{"compound": "C1 Cl1 O2 Pb1", "space_group": "C2/m", "system": "+1% equibiaxial strain in (010)", "method": "MACE-MPA-0 (machine-learned potential)", "volume [Å³/atom]": 18.1}
{"compound": "ScZrIr2", "space_group": "Fm-3m", "method": "r2SCAN meta-GGA", "volume [Å³/atom]": 17.4}
{"compound": "Cu1 Mg1 Pd2", "space_group": "P4/mmm", "method": "DFT (PBEsol)", "volume [Å³/atom]": 14.1}
{"compound": "ordered Cd0.2Zn0.8O", "space_group": "R3m", "method": "MACE-MPA-0 (machine-learned potential)", "volume [Å³/atom]": 13.2}
{"compound": "chalcopyrite zinc silicon nitride", "system": "at p = 10 GPa", "method": "r2SCAN meta-GGA", "volume [Å³/atom]": 9.8}
{"compound": "Cr1 Mo3 Ru2", "space_group": "R-3m", "system": "+1.2% equibiaxial strain in (11-20)", "method": "MACE-MPA-0 (machine-learned potential)", "volume [Å³/atom]": 14.7}
{"compound": "Ge2 La1 Mn2 N1", "space_group": "Cmmm", "system": "+2% equibiaxial strain in (001)", "method": "DFT (PBEsol)", "volume [Å³/atom]": 15.1}
{"compound": "indium oxide (In2O3)", "space_group": "Pnma", "expt.": "In2O3 (R-3c): volume 12.61 Å³/atom (diffraction)", "method": "DFT (PBEsol)", "volume [Å³/atom]": 11.9}
{"compound": "Cu3 O1", "space_group": "P-31m", "method": "HSE06 hybrid DFT", "volume [Å³/atom]": 11.0}
{"compound": "ordered Hg0.75Zn0.25Te", "space_group": "Pm", "method": "PET-OMAD-S+D3(BJ) (machine-learned potential)", "volume [Å³/atom]": 31.6}
{"compound": "tungsten dioxide (WO2)", "space_group": "Fm-3m", "expt.": "WO2 (P21/c): volume 11.09 Å³/atom (diffraction)", "method": "r2SCAN meta-GGA", "volume [Å³/atom]": 9.9}
{"compound": "Pt1 Rh1", "space_group": "P4/nmm", "method": "PET-OMAD-S (machine-learned potential)", "volume [Å³/atom]": 14.2}
{"compound": "C1 Ge1 Si6", "space_group": "R3m", "method": "PET-MAD-S 1.6 (machine-learned potential)", "volume [Å³/atom]": 17.6}
{"compound": "ordered ZrZnAgIn0.5Al0.5", "space_group": "P-4m2", "method": "r2SCAN+SOC", "volume [Å³/atom]": 18.0}
{"compound": "ordered Mg0.25Zn0.75O", "space_group": "Cmmm", "method": "PET-MAD-S 1.6 (machine-learned potential)", "volume [Å³/atom]": 9.6}
{"compound": "Cs2MgPbSeS3", "space_group": "Cm", "method": "r2SCAN meta-GGA", "volume [Å³/atom]": 31.7}
{"compound": "Cl1 O2 Sb1 Sr1", "space_group": "Cmcm", "method": "r2SCAN+D3(BJ)-ATM", "volume [Å³/atom]": 18.5}
{"compound": "Cu1 F2 Na1", "space_group": "P63/mmc", "method": "vdW-DF", "volume [Å³/atom]": 13.0}
{"compound": "Pb1 S1 Se1 Sn1", "space_group": "R3m", "system": "at p = 0.5 GPa", "method": "r2SCAN meta-GGA", "volume [Å³/atom]": 26.8}
{"compound": "Ca3 Ga1 O1", "space_group": "Pm-3m", "system": "-0.8% equibiaxial strain in (001)", "method": "MACE-MPA-0 (machine-learned potential)", "volume [Å³/atom]": 22.1}
{"compound": "Au2 In1 Sb1", "space_group": "Pmmm", "method": "SevenNet-l3i5 (machine-learned potential)", "volume [Å³/atom]": 24.0}
{"compound": "chalcopyrite copper gallium sulfide", "system": "+1.5% equibiaxial strain in (001)", "expt.": "unstrained CuGaS2 (I-42d): volume 18.72 Å³/atom (diffraction)", "method": "HSE06 hybrid DFT", "volume [Å³/atom]": 19.2}
{"compound": "Ta2W3Mo2", "space_group": "R-3m", "method": "DFT-LDA", "volume [Å³/atom]": 15.7}
{"compound": "Mg1 Rh2 W1", "space_group": "P4/mmm", "method": "PET-OMat-S (machine-learned potential)", "volume [Å³/atom]": 15.1}
{"compound": "calcium peroxide (CaO2)", "space_group": "Cmcm", "method": "DFT (PBEsol)", "volume [Å³/atom]": 13.9}
{"compound": "NbMo3", "space_group": "Immm", "system": "at 8 GPa", "method": "HSE06 hybrid DFT", "volume [Å³/atom]": 15.5}
{"compound": "C1 Hg1 Ni1 Rh2", "space_group": "P4/mmm", "method": "MS1", "volume [Å³/atom]": 12.9}
{"compound": "BiFeO3", "space_group": "Pm", "expt.": "BiFeO3 (R3c): volume 12.46 Å³/atom (298 K, diffraction)", "method": "r2SCAN meta-GGA", "remark": "not the ground state", "volume [Å³/atom]": 13.7}
{"compound": "ordered Cs0.5Rb0.5H2N", "space_group": "Pm", "system": "-3% equibiaxial strain in (001)", "method": "r2SCAN meta-GGA", "volume [Å³/atom]": 15.9}
{"compound": "Ge1 O8 Zr3", "space_group": "P-43m", "expt.": "Ge1 O8 Zr3 (I-42m): volume 10.91 Å³/atom (diffraction)", "method": "rigid-ion Morse (force field)", "volume [Å³/atom]": 11.0}
{"compound": "GaAl2P2As", "space_group": "P3m1", "system": "-1% uniaxial strain along [11-20]", "method": "PBEsol+D3(BJ)", "volume [Å³/atom]": 20.7}
{"compound": "ordered In0.5Al0.5Pb", "space_group": "P4/mmm", "method": "DFT (PBEsol)", "volume [Å³/atom]": 26.2}